{"compound": "YbFe2Ge2", "space_group": "I4/mmm", "system": "spins ferromagnetic", "method": "r²SCAN+rVV10", "cell volume per atom [Å³/atom]": 16.3}
{"compound": "Au2Li2Mg6Ba", "space_group": "No. 38", "method": "DFT-r2SCAN", "DOS near EF (about ±0.4 eV) [states/eV per atom]": 0.519}
{"compound": "BiAgRbCs", "space_group": "No. 38", "method": "vdW-DF3-opt2", "theoretical direct gap Eg,dir [eV]": 0.580}
{"compound": "Al2Pd5U", "space_group": "No. 139", "method": "DFT-r2SCAN", "magnetization M [μ_B/atom]": 0.29}
{"compound": "PtFeF6", "space_group": "No. 148", "method": "DFT-r2SCAN", "ρ [g/cm^3]": 5.986, "average nearest-neighbour interatomic distance [Å]": 1.963, "lattice parameter along the a axis [Å]": 5.017, "c [Å]": 13.93, "average distance from the Pt site to its 6 nearest neighbors [Å]": 2.019}
{"compound": "ZnTe", "space_group": "No. 194", "system": "at p = 4 GPa", "method": "DFT-PBEsol", "cell volume per atom [Å³/atom]": 25.7, "measured": "ZnTe (F-43m) at ambient pressure: volume = 28.22 Å³/atom (diffraction)"}
{"compound": "AlGa3PAs2Sb", "space_group": "P1", "method": "DFT-HSE06", "theoretical band gap Eg [eV]": 1.43}
{"compound": "TaS2", "space_group": "P-6m2", "system": "on the lattice of TaSe2", "method": "rev-vdW-DF2", "theoretical band gap Eg [eV]": 0.00}
{"compound": "Eu4Sb2O", "space_group": "No. 139", "system": "+1.6% biaxial strain parallel to (001)", "method": "SevenNet-l3i5 (machine-learned potential)", "cell volume per atom [Å³/atom]": 29.3}
{"compound": "VMo2S4Te2", "space_group": "P3m1", "system": "on the lattice of WMo2S4Te2", "method": "HSE06+D3(BJ)", "magnetization M [μ_B/atom]": 0.13}
{"compound": "InAlTe2", "space_group": "I4/mcm", "method": "DFT-r2SCAN", "remark": "doubtful: this method may have relaxed the cell to another structure than the given one", "orientationally averaged effective hole mass (harmonic average) [m0]": 0.354}
{"compound": "HgTi", "space_group": "No. 129", "method": "AM05", "DOS near EF (about ±0.2 eV) [states/eV per atom]": 1.126, "⟨vF⟩ [10⁵ m/s]": 2.765, "spin polarization near the Fermi level [%]": 14.31, "max. atomic spin moment ms [μB]": 0.235}
{"compound": "Al5TaTi4", "space_group": "No. 123", "system": "-0.8% biaxial strain parallel to (001)", "method": "r²SCAN+rVV10", "DOS near EF (about ±0.2 eV) [states/eV per atom]": 0.711}
{"compound": "MoW2S4Te2", "space_group": "No. 8", "system": "-2% [010] uniaxial strain", "method": "r²SCAN+rVV10", "theoretical band gap Eg [eV]": 0.88}
{"compound": "Co2O", "space_group": "Pnnm", "system": "on the lattice of Co2N", "method": "HSE12", "max. atomic spin moment ms [μB]": 2.050}
{"compound": "Mn6CrV5", "space_group": "No. 71", "method": "MACE-MPA-0 (machine-learned potential)", "cell volume per atom [Å³/atom]": 11.9}